* GaCu2BS4 (space group #82): Boltzmann equation in r2SCAN wave-like tunneling fraction of the lattice thermal conductivity at 300 K from the Boltzmann transport equation with r2SCAN 1.73 %, max/min LTC anisotropy at 300 K (DFT-r2SCAN + BTE) 1.06, r2SCAN phonon thermal conductivity κ_ph in the direction of poorest heat conduction at 300 K 6.70 W/m-K, average phonon linewidth-to-frequency ratio at 300 K from the Boltzmann transport equation with r2SCAN 1.94 %, BTE-calculated mean phonon thermal conductivity κ_ph at 300 K using the r²SCAN functional 6.87 W/m-K
* B-phase vanadium dioxide: Boltzmann equation in r2SCAN wave-like tunneling fraction of the lattice thermal conductivity at 300 K from the Boltzmann transport equation with r2SCAN 6.17 %, average phonon linewidth-to-frequency ratio at 300 K from the Boltzmann transport equation with r2SCAN 2.19 %
* MgCaGe2O6 (space group #15): Boltzmann equation in r2SCAN wave-like tunneling fraction of the lattice thermal conductivity at 300 K from the Boltzmann transport equation with r2SCAN 8.65 %, max/min LTC anisotropy at 300 K (DFT-r2SCAN + BTE) 1.69, smallest principal value of the lattice thermal conductivity tensor at 300 K from the Boltzmann transport equation with r²SCAN 4.43 W/m-K, average phonon linewidth-to-frequency ratio at 300 K from the Boltzmann transport equation with r2SCAN 1.66 %, BTE-calculated mean phonon thermal conductivity κ_ph at 300 K using the r²SCAN functional 5.74 W/m-K
* KNaSmTaO5 (space group P4/nmm): Boltzmann equation in r2SCAN wave-like tunneling fraction of the lattice thermal conductivity at 300 K from the Boltzmann transport equation with r2SCAN 12.88 %, r2SCAN anisotropy ratio (max/min) of the lattice thermal conductivity κ_L at 300 K 1.61, r2SCAN phonon thermal conductivity κ_ph in the direction of poorest heat conduction at 300 K 1.99 W/m-K, mean phonon Γ/ω (r2SCAN, 300 K) 4.3 %, BTE-calculated mean phonon thermal conductivity κ_ph at 300 K using the r²SCAN functional 2.79 W/m-K
* Mg3TeSe2 (space group #9): Boltzmann equation in r2SCAN+rVV10 wave-like tunneling fraction of the lattice thermal conductivity at 300 K from the Boltzmann transport equation with r2SCAN 1.19 %, max/min LTC anisotropy at 300 K (DFT-r2SCAN + BTE) 1.17, smallest principal value of the lattice thermal conductivity tensor at 300 K from r²SCAN with van der Waals interactions 8.80 W/m-K, average phonon linewidth-to-frequency ratio at 300 K from the Boltzmann transport equation with r2SCAN 0.71 %, BTE-calculated mean phonon thermal conductivity κ_ph at 300 K using the r²SCAN functional 9.67 W/m-K
* TiZrCa2Si2O10 (space group #2): Boltzmann equation in r2SCAN wave-like tunneling fraction of the lattice thermal conductivity at 300 K from the Boltzmann transport equation with r2SCAN 18.20 %, max/min LTC anisotropy at 300 K (DFT-r2SCAN + BTE) 1.45, smallest principal value of the lattice thermal conductivity tensor at 300 K from the Boltzmann transport equation with r²SCAN 2.60 W/m-K, average phonon linewidth-to-frequency ratio at 300 K from the Boltzmann transport equation with r2SCAN 3.06 %, lattice thermal conductivity (κ_xx + κ_yy + κ_zz)/3 at 300 K in r2SCAN 3.29 W/m-K
* Ba3Ta2O8 (space group I41/a): Boltzmann equation in r2SCAN wave-like tunneling fraction of the lattice thermal conductivity at 300 K from the Boltzmann transport equation with r2SCAN 35.39 %, r2SCAN anisotropy ratio (max/min) of the lattice thermal conductivity κ_L at 300 K 1.11, r2SCAN phonon thermal conductivity κ_ph in the direction of poorest heat conduction at 300 K 1.32 W/m-K, mean phonon Γ/ω (r2SCAN, 300 K) 3.4 %, BTE-calculated mean phonon thermal conductivity κ_ph at 300 K using the r²SCAN functional 1.42 W/m-K
* HgMgSi2P4 (space group #82): Boltzmann equation in r2SCAN wave-like tunneling fraction of the lattice thermal conductivity at 300 K from the Boltzmann transport equation with r2SCAN 1.66 %, max/min LTC anisotropy at 300 K (DFT-r2SCAN + BTE) 1.10, smallest principal value of the lattice thermal conductivity tensor at 300 K from the Boltzmann transport equation with r²SCAN 6.70 W/m-K, average phonon linewidth-to-frequency ratio at 300 K from the Boltzmann transport equation with r2SCAN 1.17 %, lattice thermal conductivity (κ_xx + κ_yy + κ_zz)/3 at 300 K in r2SCAN 7.16 W/m-K
* Y2SiSe (space group #141): Boltzmann equation in r2SCAN wave-like tunneling fraction of the lattice thermal conductivity at 300 K from the Boltzmann transport equation with r2SCAN 1.33 %, average phonon linewidth-to-frequency ratio at 300 K from the Boltzmann transport equation with r2SCAN 0.47 %
* monoclinic strontium orthosilicate: Boltzmann equation in r2SCAN wave-like tunneling fraction of the lattice thermal conductivity at 300 K from the Boltzmann transport equation with r2SCAN 23.65 %, r2SCAN anisotropy ratio (max/min) of the lattice thermal conductivity κ_L at 300 K 1.57, r2SCAN phonon thermal conductivity κ_ph in the direction of poorest heat conduction at 300 K 1.49 W/m-K, mean phonon Γ/ω (r2SCAN, 300 K) 3.2 %, BTE-calculated mean phonon thermal conductivity κ_ph at 300 K using the r²SCAN functional 1.82 W/m-K
* NiYSb (space group #216): Boltzmann equation in r2SCAN+rVV10 wave-like tunneling fraction of the lattice thermal conductivity at 300 K from the Boltzmann transport equation with r2SCAN 0.96 %, max/min LTC anisotropy at 300 K (DFT-r2SCAN + BTE) 1.00, smallest principal value of the lattice thermal conductivity tensor at 300 K from the Boltzmann transport equation with r²SCAN 9.77 W/m-K, average phonon linewidth-to-frequency ratio at 300 K from the Boltzmann transport equation with r2SCAN 0.76 %, BTE-calculated mean phonon thermal conductivity κ_ph at 300 K using the r²SCAN functional 9.77 W/m-K; vs expt.: thermal conductivity 2.3 W/(m K) (300 K, lattice part)
* lanthanum(III) molybdate (La2Mo3O12) (space group #15): Boltzmann equation in r2SCAN wave-like tunneling fraction of the lattice thermal conductivity at 300 K from the Boltzmann transport equation with r2SCAN 31.02 %, r2SCAN anisotropy ratio (max/min) of the lattice thermal conductivity κ_L at 300 K 1.35, r2SCAN phonon thermal conductivity κ_ph in the direction of poorest heat conduction at 300 K 1.25 W/m-K, mean phonon Γ/ω (r2SCAN, 300 K) 3.4 %, BTE-calculated mean phonon thermal conductivity κ_ph at 300 K using the r²SCAN functional 1.42 W/m-K
* LuRbO2 (space group #166): Boltzmann equation in r2SCAN wave-like tunneling fraction of the lattice thermal conductivity at 300 K from the Boltzmann transport equation with r2SCAN 1.55 %, max/min LTC anisotropy at 300 K (DFT-r2SCAN + BTE) 2.23, smallest principal value of the lattice thermal conductivity tensor at 300 K from the Boltzmann transport equation with r²SCAN 5.09 W/m-K, average phonon linewidth-to-frequency ratio at 300 K from the Boltzmann transport equation with r2SCAN 1.78 %, lattice thermal conductivity (κ_xx + κ_yy + κ_zz)/3 at 300 K in r2SCAN 9.3 W/m-K
* Sn3Te4 (space group #166): Boltzmann equation in r2SCAN+rVV10 wave-like tunneling fraction of the lattice thermal conductivity at 300 K from the Boltzmann transport equation with r2SCAN 5.50 %, r2SCAN+vdW average phonon linewidth-to-frequency ratio at 300 K 1.9 %
* MgCa2BaSi2O8 (space group #147): Boltzmann equation in r2SCAN wave-like tunneling fraction of the lattice thermal conductivity at 300 K from the Boltzmann transport equation with r2SCAN 12.61 %, max/min LTC anisotropy at 300 K (DFT-r2SCAN + BTE) 1.20, smallest principal value of the lattice thermal conductivity tensor at 300 K from the Boltzmann transport equation with r²SCAN 3.19 W/m-K, average phonon linewidth-to-frequency ratio at 300 K from the Boltzmann transport equation with r2SCAN 2.18 %, lattice thermal conductivity (κ_xx + κ_yy + κ_zz)/3 at 300 K in r2SCAN 3.39 W/m-K
* vacancy-ordered double perovskite Rb2PtCl6 (space group Fm-3m): Boltzmann equation in r2SCAN wave-like tunneling fraction of the lattice thermal conductivity at 300 K from the Boltzmann transport equation with r2SCAN 16.71 %, max/min LTC anisotropy at 300 K (DFT-r2SCAN + BTE) 1.00, smallest principal value of the lattice thermal conductivity tensor at 300 K from the Boltzmann transport equation with r²SCAN 0.56 W/m-K, average phonon linewidth-to-frequency ratio at 300 K from the Boltzmann transport equation with r2SCAN 5.53 %, BTE-calculated mean phonon thermal conductivity κ_ph at 300 K using the r²SCAN functional 0.56 W/m-K, average lattice thermal conductivity at 300 K for a grain size of 50 nm (r2SCAN) 0.5 W/m-K
* chalcopyrite SnMgP2: Boltzmann equation in r2SCAN+rVV10 wave-like tunneling fraction of the lattice thermal conductivity at 300 K from the Boltzmann transport equation with r2SCAN 0.71 %, max/min LTC anisotropy at 300 K (DFT-r2SCAN + BTE) 1.14, smallest principal value of the lattice thermal conductivity tensor at 300 K from the Boltzmann transport equation with r²SCAN 17.86 W/m-K, average phonon linewidth-to-frequency ratio at 300 K from the Boltzmann transport equation with r2SCAN 0.75 %, BTE-calculated mean phonon thermal conductivity κ_ph at 300 K using the r²SCAN functional 18.68 W/m-K, orientationally averaged lattice contribution to the thermal conductivity for a crystallite size of 20 nm at 300 K (vdW-corrected r2SCAN) 3.13 W/m-K
* Lu2Se2S (space group Immm): Boltzmann equation in r2SCAN+rVV10 wave-like tunneling fraction of the lattice thermal conductivity at 300 K from the Boltzmann transport equation with r2SCAN 0.98 %, max/min LTC anisotropy at 300 K (DFT-r2SCAN + BTE) 2.46, smallest principal value of the lattice thermal conductivity tensor at 300 K from the Boltzmann transport equation with r²SCAN 4.46 W/m-K, average phonon linewidth-to-frequency ratio at 300 K from the Boltzmann transport equation with r2SCAN 1.21 %, BTE-calculated mean phonon thermal conductivity κ_ph at 300 K using the r²SCAN functional 8.15 W/m-K
* 2H delafossite silver aluminum oxide: Boltzmann equation in r2SCAN wave-like tunneling fraction of the lattice thermal conductivity at 300 K from the Boltzmann transport equation with r2SCAN 0.49 %, max/min LTC anisotropy at 300 K (DFT-r2SCAN + BTE) 1.16, smallest principal value of the lattice thermal conductivity tensor at 300 K from the Boltzmann transport equation with r²SCAN 38.79 W/m-K, average phonon linewidth-to-frequency ratio at 300 K from the Boltzmann transport equation with r2SCAN 0.84 %, BTE-calculated mean phonon thermal conductivity κ_ph at 300 K using the r²SCAN functional 42.87 W/m-K, average lattice thermal conductivity at 300 K for a grain size of 50 nm (r2SCAN) 21.5 W/m-K
* erbium stannate (Er2Sn2O7) (space group #227): Boltzmann equation in r2SCAN wave-like tunneling fraction of the lattice thermal conductivity at 300 K from the Boltzmann transport equation with r2SCAN 17.00 %, max/min LTC anisotropy at 300 K (DFT-r2SCAN + BTE) 1.00, smallest principal value of the lattice thermal conductivity tensor at 300 K from the Boltzmann transport equation with r²SCAN 3.13 W/m-K, mean phonon Γ/ω (r2SCAN, 300 K) 4.2 %, lattice thermal conductivity (κ_xx + κ_yy + κ_zz)/3 at 300 K in r2SCAN 3.13 W/m-K
* CaSr2P2 (space group #36): Boltzmann equation in r2SCAN+rVV10 wave-like tunneling fraction of the lattice thermal conductivity at 300 K from the Boltzmann transport equation with r2SCAN 7.84 %, max/min LTC anisotropy at 300 K (DFT-r2SCAN + BTE) 1.34, smallest principal value of the lattice thermal conductivity tensor at 300 K from the Boltzmann transport equation with r²SCAN 1.74 W/m-K, average phonon linewidth-to-frequency ratio at 300 K from the Boltzmann transport equation with r2SCAN 2.34 %, BTE-calculated mean phonon thermal conductivity κ_ph at 300 K using the r²SCAN functional 1.96 W/m-K
* cadmium thiogallate (CdGa2S4): Boltzmann equation in r2SCAN wave-like tunneling fraction of the lattice thermal conductivity at 300 K from the Boltzmann transport equation with r2SCAN 0.84 %, max/min LTC anisotropy at 300 K (DFT-r2SCAN + BTE) 1.01, smallest principal value of the lattice thermal conductivity tensor at 300 K from the Boltzmann transport equation with r²SCAN 7.21 W/m-K, average phonon linewidth-to-frequency ratio at 300 K from the Boltzmann transport equation with r2SCAN 1.03 %, BTE-calculated mean phonon thermal conductivity κ_ph at 300 K using the r²SCAN functional 7.25 W/m-K
* GaBaIO6 (space group #149): Boltzmann equation in r2SCAN wave-like tunneling fraction of the lattice thermal conductivity at 300 K from the Boltzmann transport equation with r2SCAN 2.52 %, max/min LTC anisotropy at 300 K (DFT-r2SCAN + BTE) 1.60, smallest principal value of the lattice thermal conductivity tensor at 300 K from the Boltzmann transport equation with r²SCAN 4.41 W/m-K, average phonon linewidth-to-frequency ratio at 300 K from the Boltzmann transport equation with r2SCAN 1.62 %, lattice thermal conductivity (κ_xx + κ_yy + κ_zz)/3 at 300 K in r2SCAN 6.17 W/m-K
* indium tellurate (In2TeO6) (space group #150): Boltzmann equation in r2SCAN wave-like tunneling fraction of the lattice thermal conductivity at 300 K from the Boltzmann transport equation with r2SCAN 4.70 %, max/min LTC anisotropy at 300 K (DFT-r2SCAN + BTE) 1.05, smallest principal value of the lattice thermal conductivity tensor at 300 K from the Boltzmann transport equation with r²SCAN 8.16 W/m-K, average phonon linewidth-to-frequency ratio at 300 K from the Boltzmann transport equation with r2SCAN 1.16 %, lattice thermal conductivity (κ_xx + κ_yy + κ_zz)/3 at 300 K in r2SCAN 8.28 W/m-K